Calculated properties

Pt$_{2}$NiSi$_{4}$ (R$\bar{3}$m), (11$\bar{2}$0) facet, film 9.4 angstroms in thickness / HSE / theoretical band gap E$_{g}$: 0.00 eV
Ir3Co (Pmmm), neutral Ir vacancy (next to 4 Co and 8 Ir), 32-atom cell, Ir-rich / r²SCAN / E$_{form}$: 2.04 eV
A15 W$_{3}$Si / HSE12+SOC / D(E) averaged from about 0.4 eV below to about 0.4 eV above E$_{F}$: 0.344 states/eV per atom
ordered SnS$_{1.6}$Se$_{0.4}$ (P$\bar{3}$m1), neutral S$_{\mathrm{Se}}$, 45 atoms per supercell, pure elements as reference / r²SCAN+rVV10 / E$_{form}$: -0.32 eV
MoNi2Cu (P4/mmm), (110) surface, 3.7 Å film / GGA-PBEsol / D(E) averaged from about 0.2 eV below to about 0.2 eV above E$_{F}$: 1.328 states/eV per atom
Y$_{3}$PtGa$_{3}$ (P$\bar{1}$), Ge$_{\mathrm{Ga}}$ (next to 1 Ga and 3 Pt), 1 out of 12 / r²SCAN+SOC / D(E) averaged from about 0.4 eV below to about 0.4 eV above E$_{F}$: 0.542 states/eV per atom
MgLaRhSi$_{2}$ (F222) / HSE03 / mean atomic volume: 18.7 Å3/atom
HfRh$_{2}$Ag (P4/mmm), neutral V$_{\mathrm{Ag}}$, supercell of 32 atoms / r²SCAN / average outward displacement of the defect's nearest neighbors: -0.062 Å / maximum atomic displacement in the host lattice: 0.112 Å
Cu$_{7}$Al$_{3}$ (C2/m), (100) facet, film 19.2 angstroms in thickness / r²SCAN / electron work function: 4.27 eV
Co$_{2}$PtNiCu$_{4}$ (P3m1), (11$\bar{2}$0) facet, film 3.8 angstroms in thickness / HISS / net magnetization: 0.68 μ_B/atom
RhP$_{3}$ (Im$\bar{3}$), neutral Ar$_{\mathrm{i}}$, supercell of 32 atoms / r²SCAN / D(E) averaged from about 0.4 eV below to about 0.4 eV above E$_{F}$: 0.117 states/eV per atom
YIrPtSi$_{2}$ (P4/nmm) / vdW-DF / D(E) averaged from about 0.4 eV below to about 0.4 eV above E$_{F}$: 0.328 states/eV per atom
CaLa2Ni4Ga2 (C2/m), (001) surface, 8.0 Å film / r²SCAN / nearest-neighbor distance averaged over all atoms: 2.558 Å / vertical distance between the film's topmost and bottommost nuclei: 6.172 Å / minimum distance between any two atoms: 2.418 Å
Hf4SnSe10 (C2/m), neutral Se vacancy (site 3 of 5), 30-atom cell / r²SCAN+D3(BJ) / theoretical maximum gap around the Fermi energy: 0.308 eV / theoretical E$_{LUMO}$ − E$_{HOMO}$: 0.070 eV
InRhBr$_{6}$ (C2), 2D form, number of layers: 2 / TASK (remark: doubtful) / directional harmonic mean hole mass ⟨1/m$_{h}$*⟩⁻¹: 2.841 m_e
TaNbO5 (Cm) / PET-OMat-S (machine-learned potential) / Debye characteristic temperature from elastic data: 285.6 K
BaSr$_{2}$SnO (P4/mmm) / MS-B86bl / mixing energy relative to Ba$_{3}$SnO and Sr$_{3}$SnO in the Pm$\bar{3}$m structure: 18.73 meV atom⁻¹
CsLaPbF$_{6}$ (P3), neutral H$_{\mathrm{i}}$, supercell of 27 atoms / r²SCAN / total spin magnetic moment of the cell: 1 μ_B / highest spin magnetic moment among all atomic sites: 0.119 μ_B
Ti$_{3}$Cu$_{2}$Al (P4/mmm), neutral Ti$_{\mathrm{Al}}$, supercell of 24 atoms / AM05 / D(E) averaged from about 0.4 eV below to about 0.4 eV above E$_{F}$: 1.159 states/eV per atom
LaHfNbN$_{3}$ (P2$_{1}$/m), neutral V$_{\mathrm{Nb}}$, supercell of 24 atoms / GGA-PBEsol / D(E) averaged from about 0.4 eV below to about 0.4 eV above E$_{F}$: 0.285 states/eV per atom
Zr$_{2}$NbMoS$_{8}$ (Imm2), neutral V$_{\mathrm{S}}$ (site 4 of 4), supercell of 24 atoms / rMS-RPBEl / D(E) averaged from about 0.4 eV below to about 0.4 eV above E$_{F}$: 0.401 states/eV per atom
Ta2Ge (I4/mcm) / HSE / theoretical band gap E$_{g}$: 0.00 eV [experiment: Ta2Ge (phase not stated): band gap = 0 eV (a metal, no gap)]
MoCo$_{5}$PtAl (Amm2), neutral Co$_{\mathrm{Mo}}$, 32 atoms per supercell, pure elements as reference / HSE (remark: doubtful: it includes the strain energy of another functional's geometry) / E$_{form}$: -2.65 eV
Ir5Ge7 (I4mm), neutral Ir-on-Ge antisite (site 3 of 3), 36-atom cell / r²SCAN+SOC / D(E) averaged from about 0.4 eV below to about 0.4 eV above E$_{F}$: 0.369 states/eV per atom
InGaZnO$_{4}$ (R3m) / DSH / theoretical maximum gap around the Fermi energy: 4.340 eV / theoretical E$_{LUMO}$ − E$_{HOMO}$: 4.340 eV [experiment: InGaZnO4 (R-3m): band gap = 3.5 eV (single crystal)]
Mg2ZrTiO6 (P21/c) / rSCAN / theoretical band gap E$_{g}$: 3.41 eV
Ga$_{2}$AlBP$_{4}$ (P3m1), neutral V$_{\mathrm{Ga}}$ (site 1 of 2), supercell of 32 atoms / r²SCAN (remark: doubtful: the moment doesn't fit the electron count, so bands are partly filled on this k-mesh) / total spin magnetic moment of the cell: 1.172 μ_B / highest spin magnetic moment among all atomic sites: 0.424 μ_B
Zr2FeIn (P4/mmm) / r²SCAN (remark: doubtful: it relaxed to a cell whose proportions differ from the given one's by over 8%) / lowest zone-centre optic mode frequency (negative when imaginary): 100.8 cm-1
Sr$_{3}$SiO (Pnma) / r²SCAN+rVV10 / mean atomic volume: 25.3 Å3/atom [experiment: volume = 25.54 Å³/atom (diffraction)]
Mg$_{7}$In (P$\bar{6}$m2), Sn$_{\mathrm{Mg}}$ (site 2 of 3), 1.59% Sn doping / HSE / D(E) averaged from about 0.4 eV below to about 0.4 eV above E$_{F}$: 0.357 states/eV per atom
Hg2STe (I-42d), neutral Te vacancy, 32-atom cell / HSE03 / theoretical maximum gap around the Fermi energy: 0.777 eV / theoretical E$_{LUMO}$ − E$_{HOMO}$: 0.777 eV
La$_{4}$AgAl (P4/mmm), (101) facet, film 10.9 angstroms in thickness / HSE / theoretical band gap E$_{g}$: 0.00 eV